HSE06+D3 run on Li3Sb (lithium antimonide) in P6_3/mmc, hexagonal finished: calculated smallest valence-to-conduction band separation at the same k-point = 2.49 eV, volumetric mass density = 3.36 g/cm^3, formation energy with respect to competing phases = 47 meV per atom; vs expt.: density = 2.96 g/cm³ (hexagonal, calculated density); Li3Sb (Fm-3m): smallest direct gap = 3.1 eV (film, optical)